Computed values

MnTi4Se8 (space group R-3m), titanium-site tin (SnTi) (site 2 of 2), substituted fraction x = 1/16; HSE06 hybrid DFT; largest spin moment on one atom 4.577 μB
ordered HgS0.5Se0.5 (space group R3m); Stillinger-Weber (force field); volume 27 Å³ per atom
(101) Pt5Co surface (space group P4/mmm), film thickness 10.6 Å; SOGGA (remark: doubtful: it includes the strain energy of another functional's geometry); surface energy 2.4 J/m²
K4AgAuBr10 (space group P4mm); HSE06 hybrid DFT; hole mass (harmonic mean over directions) 0.357 m_e; energy of mixing from K2AgBr5 and K2AuBr5 in the I4mm structure -1.144 meV/atom
GaKSe2 (space group C2/c); DFT (PBEsol); volume 29 Å³ per atom
(10-10) Al6Ni surface (space group R-3), film thickness 10.5 Å; r²SCAN+rVV10; density of states within about 0.2 eV of the Fermi level 0.370 states/eV per atom
(100) Sn4CdTe5 surface (space group I4/m), film thickness 4.9 Å; DFT (PBEsol); surface energy 0.3 J/m²
CuK2BrCl6 (space group I4/mmm); DFT (PBEsol); mean electron effective mass 0.23 electron masses
TiTaCo4Pt2 (space group Pmm2), neutral Co vacancy (site 4 of 4), 32-atom cell; r2SCAN meta-GGA (remark: doubtful); density of states within about 0.4 eV of the Fermi level 0.484 states/eV per atom; spin polarisation near the Fermi level -57.95 %; net spin moment of the cell 9.944 μB; largest spin moment on one atom 1.676 μB
(100) Ga4GeSb2Te surface (space group I-42m), film thickness 9.0 Å; HSE06 hybrid DFT; ionization potential 4.5 eV
WV2TiN2 (space group Imm2); DFT (PBEsol); formation energy -0.9 eV per atom
LaNiCu2 (space group P-1), (001) surface, 6.0 Å film; r²SCAN+rVV10; density of states within about 0.2 eV of the Fermi level 0.811 states/eV per atom
α-PbO2-type MgF2; HSE06 hybrid DFT; calculated smallest direct gap 9.567 eV [experiment: MgF2 (P42/mnm): band gap 12.2 eV]
NiSi, slab model of the (001) surface, thickness ≈ 8 Å, Pt substituted for the outermost Ni; vdW-DF-cx; work function 4.9 eV
ordered PbS0.2Te0.8 (space group C2/m); r2SCAN meta-GGA; volume 33 Å³ per atom
ordered Ta0.625Nb0.375W (space group Cmm2); HSE06 hybrid DFT; formation energy 0.0 eV per atom
Pd3Ca2Sb4 (space group I4/mmm), neutral interstitial palladium (Pd_i), 36-atom simulation cell; r²SCAN+SOC; density of states within about 0.4 eV of the Fermi level 0.363 states/eV per atom
rhombohedral perovskite AlLaO3, lanthanum-site erbium (ErLa), substituted fraction x = 1/8; r2SCAN meta-GGA; substitution energy 0.2 eV
karrooite (MgTi2O5) (space group Cmcm); DFT (PBEsol); lattice constant a 3.724 Å; lattice constant b 9.712 Å; lattice constant c 9.994 Å [experiment: a = 3.739, b = 9.719, c = 10.016 Å (powder XRD, on the paper's own axes)]
Ag3ScAs2O7N (space group Cm), dopants on mutually distant sites; MACE-MPA-0 (machine-learned potential); interaction energy of the pair (negative for attraction) -0.566 eV
PdCsTe (space group C2/m); r2SCAN meta-GGA; shortest distance between two atoms 2.609 Å
CrTa3 (space group P4/mmm); HSE06 hybrid DFT; calculated band gap 0.0 eV
ScInAl2N4 (space group R-3m); HSE06 hybrid DFT (remark: doubtful: it includes the strain energy of another functional's geometry); formation energy -1.0 eV per atom
GaAl3As2Sb2 (space group P3m1), (11-20) surface, 10.4 Å film; DFT-LDA; electron affinity 4.0 eV